DFT results

Task: estimate the DFT (r2SCAN) result for monoclinic YAu9 (C2/m, monoclinic).
Answer: modulus of rigidity 19 GPa and modulus of elasticity in tension 53 GPa

Q: What does r2SCAN+rVV10 give for orthorhombic RbFe2F6 (Imma, orthorhombic)?
A: The average volume per atom is 15.2 Å^3/atom.
As measured, RbFe2F6 (Pnma) has a volume of 14.78 Å³/atom (296 K, diffraction).

Q: What does an optimally tuned hybrid (PBE-based) give for monoclinic In3O4F (C2/m, monoclinic)?
A: The SR exact-exchange weight from optimal tuning is 20.5 % and the Wannier function spread (tuning orbital) is 1.17 Å².

Task: estimate the DFT (r2SCAN) result for the (112) surface of LaNi2B2C (I4/mmm) (no spin).
Answer: surface energy γ 1.31 J/m2